Computed values

When Pb3HgSeTe3 (space group R3m) is calculated with PBEsol0, the theoretical lowest direct band-gap energy E_dir is 1.928 eV.

Experiment gives GaAlO3 (alloy, R-3c) a band gap of 6.45 eV (film, XPS energy-loss onset). We ran PBE0@PBE on GaAlO₃ (space group R3c) ([0001] axis strained by +2.4%, remaining dimensions unchanged) and found that its theoretical lowest direct band-gap energy E_dir is 6.199 eV.

When GaAl3N4 (alloy, P63mc) is measured, the band gap is 5.2 eV (film, doped, 295 K, photoluminescence). We ran GW (G₀W₀@PBE) on GaAl3N4 (space group P3m1) and found that its theoretical lowest direct band-gap energy E_dir is 4.627 eV.

In experiments on BaSrTi2O6 (alloy, Pm-3m), the smallest direct gap is 3.96 eV (film, optical transmittance). We ran LDA+SOC on BaSrTi2O6 (space group P4mm) and found that its theoretical lowest direct band-gap energy E_dir is 1.811 eV.

We ran DFT-PBEsol on K2Be2AsSb (space group P-6m2) and found that its theoretical lowest direct band-gap energy E_dir is 0.606 eV.

When Y2TaNbO8 (space group C2) (-1.5% uniaxial strain along [010]) is calculated with RPBE, the theoretical lowest direct band-gap energy E_dir is 3.988 eV.

When Li2TaNbO6 (space group R-3) (-4.5% biaxial strain in the (0001) plane) is calculated with revPBE, the theoretical lowest direct band-gap energy E_dir is 3.093 eV.

We ran HSE06@PBE on ordered AlP₀.₅Sb₀.₅ (space group P3m1) ([112̄0] axis strained by -3%, remaining dimensions unchanged) and found that its theoretical lowest direct band-gap energy E_dir is 0.827 eV.

We ran HSE06@PBE on a sheet of SnPtS₄ (biaxial strain ε_∥ = -1%) and found that its theoretical lowest direct band-gap energy E_dir is 2.565 eV.

When cubic Rb3Bi (space group Fm-3m) (+0.75% uniaxial strain along [111]) is calculated with PBE+D3 (remark: doubtful: the gap is so narrow that the bands may be crossed or inverted), the theoretical lowest direct band-gap energy E_dir is 0.146 eV.

When AlOCl (space group Pmmn) (uniaxial [100] strain of -2%) is calculated with r²SCAN+rVV10, the theoretical lowest direct band-gap energy E_dir is 6.909 eV.

When unstrained SnO2 (tetragonal, P42/mnm) is measured, the band gap is 3.6 eV. We ran DFT-HSE06 on cassiterite (SnO₂) (uniaxial [100] strain of -0.75%) and found that its theoretical lowest direct band-gap energy E_dir is 2.849 eV.

We ran DFT-PBE on HfZrSn₂S₈ (space group C2/m) and found that its theoretical lowest direct band-gap energy E_dir is 0.350 eV.

When ScGaB₂N₄ (space group P4̄2m) is calculated with r²SCANh, the theoretical lowest direct band-gap energy E_dir is 3.725 eV.

We ran DFT (LDA) on InAlO3 (space group R32) and found that its theoretical lowest direct band-gap energy E_dir is 2.837 eV.

When YSc₂GaN₄ (space group R3̄m) is calculated with DFT-HSE06, the theoretical lowest direct band-gap energy E_dir is 2.530 eV.

When In₂GaP₃ (space group P3m1) is calculated with MS2, the theoretical lowest direct band-gap energy E_dir is 1.057 eV.

When a sheet of SnGeSeTe is calculated with DFT-PBEsol, the theoretical lowest direct band-gap energy E_dir is 0.957 eV.

When H₂SO₃ (space group P1) (at the lattice parameters of H₂SeO₃) is calculated with HSE06@PBE, the theoretical lowest direct band-gap energy E_dir is 7.138 eV.

In the lab, SiC (3C, F-43m) at ambient pressure shows a smallest direct gap of 5.8 eV (X5v-X1c critical point transition, assigned with band calculation, reflectivity). When 4H-SiC (under 12 GPa) is calculated with GW (G₀W₀@PBE), the theoretical lowest direct band-gap energy E_dir is 4.376 eV.

When P₂O₃ (space group Fd3̄m) is calculated with HSE06@PBE, the theoretical lowest direct band-gap energy E_dir is 5.526 eV.

We ran DFT (LDA) on ordered Hf₀.₅Zr₀.₅O₂ (space group P4̄m2) (+1.6% (110) biaxial strain) and found that its theoretical lowest direct band-gap energy E_dir is 4.154 eV.

In experiments on TiO2 (anatase, I41/amd), the smallest direct gap is 3.5 eV. We ran DFT-HSE06 on TiO₂-II (space group Pbcn) and found that its theoretical lowest direct band-gap energy E_dir is 4.177 eV.

As measured, BN (hexagonal layered, P63/mmc) has a smallest direct gap of 6.36 eV (film, 300 K, photocurrent excitation spectroscopy). We ran GW (G₀W₀@PBE) on h-BN (space group P63/mmc) (+3% uniaxial strain along [1-100]) and found that its theoretical lowest direct band-gap energy E_dir is 4.995 eV.